Crystal	Space group	System	Functional	Remark	Result	measured
monoclinic Ba2Cu4Zn5 (001)	C2/m, no. 12	d_slab = 6.2 Å	GAM	-	calculated bandgap 0.00 eV	-
CdZnTe2	Cm	-	PBEsol+U	-	calculated largest E_g near the Fermi energy 0.840 eV; calculated gap between the highest occupied and lowest unoccupied levels 0.840 eV	-
CoIn2	I4/mcm	(101) surface, 6.3 Å film	DFT (PBEsol)	-	density of electronic states g(E) within roughly 0.2 eV on either side of the Fermi level 0.753 states/eV per atom; degree of spin polarisation around E_F -13.14 %	-
Ta2Nb2Ru	I4/mmm	(110) surface, 9.0 Å film	hybrid DFT (HSE06)	-	work function φ 4.58 eV	-
orthorhombic YNiGa2 (001)	Cmcm, no. 63	d_slab = 13.1 Å	DFT (r2SCAN)	-	density of electronic states g(E) within roughly 0.2 eV on either side of the Fermi level 0.645 states/eV per atom	-
orthorhombic Si4GeSn3	Pmm2, no. 25	Si_Sn⁰ defect (next to 1 Ge, 2 Si and 1 Sn), supercell size: 32 atoms, reference: pure elements	DFT (PBEsol)	-	formation enthalpy -0.11 eV	-
Ag3GaAl2	Pmmn	-	PET-OMAD-S (machine-learned potential)	-	bulk modulus B 96 GPa	-
rhombohedral HgRhF6	R-3, no. 148	Rh_i⁰ defect, 32-atom supercell	hybrid DFT (HSE06)	-	calculated largest E_g near the Fermi energy 2.245 eV; calculated gap between the highest occupied and lowest unoccupied levels 0.000 eV; net spin magnetic moment per cell 1 μ_B; highest spin magnetic moment among all atomic sites 0.214 μ_B	-
monoclinic K2HgTe2 (001)	C2/m, no. 12	d_slab = 8.4 Å	HISS	doubtful: it includes the strain energy of another functional's geometry	surface formation energy 0.06 J/m^2	-
full-Heusler ZrFe2Si	-	V_Zr⁰ defect, supercell size: 32 atoms, reference: pure elements	DFT (r2SCAN)	-	formation enthalpy 2.47 eV	-
orthorhombic Ba3Mg4Au4	Immm, no. 71	-	DFT (LDA)	doubtful: it includes the strain energy of another functional's geometry	formation energy -0.56 eV atom⁻¹	-
cubic BaIn2O4	Fd-3m, no. 227	-	MS-B86bl	-	calculated bandgap 1.94 eV	BaIn2O4 (monoclinic, P21/c): band gap 2.8 eV (powder, diffuse reflectance)
orthorhombic CuInTe2	Fdd2, no. 43	-	SevenNet-l3i5 (machine-learned potential)	-	V/N 31.2 Å³ per atom	CuInTe2 (I-42d): volume 29.33 Å³/atom (diffraction)
SrAu2P	I-4m2	-	hybrid DFT (HSE06)	-	calculated bandgap 0.00 eV	-
trigonal MoCoNi	P3m1, no. 156	-	MACE-MPA-0 (machine-learned potential)	-	lowest optical phonon frequency at Γ (imaginary shown as negative) 66.30 cm^-1	-
rhombohedral TiF	R-3m, no. 166	nanosheet, 2-layer slab	HSE06+D3(BJ)	-	calculated bandgap 0.00 eV	-
monoclinic Ag2HgSnS3Te (010)	Cm, no. 8	d_slab = 4.1 Å	DFT (r2SCAN)	-	surface formation energy 0.38 J/m^2	-
cubic TiRuFeAl	F-43m, no. 216	Os_Ru defect, sublattice concentration 1/8	vdW-DF-cx	doubtful: it includes the strain energy of another functional's geometry	energy of substitution 0.24 eV	-
Nb2RuAl3	-	(10-10)-cut slab, ca. 13 Å thick, in the ordered crystal's own setting, outermost Al sites occupied by Ti	DFT (PBEsol)	-	density of electronic states g(E) within roughly 0.2 eV on either side of the Fermi level 0.710 states/eV per atom	-
hexagonal CaCdPH	P6_3mc, no. 186	V_Cd⁰ defect, supercell size: 32 atoms, reference: pure elements	PET-OMat-S (machine-learned potential)	-	formation enthalpy 2.69 eV	-
tetragonal Sr2CaBN3 (110)	P4/mmm, no. 123	d_slab = 13.0 Å	hybrid DFT (HSE06)	-	calculated direct band gap 1.627 eV	-
Sc4ZrAg	P4/mmm	(110) surface, 9.0 Å film	HSEsol	-	work function φ 2.98 eV	-
tetragonal WRh8 (110)	I4/mmm, no. 139	d_slab = 11.4 Å	hybrid DFT (HSE06)	-	work function φ 4.79 eV	-
clinopyroxene CaFeGe2O6 (001)	-	d_slab = 10.4 Å	BLYP	-	valence band maximum below the vacuum level 2.99 eV	-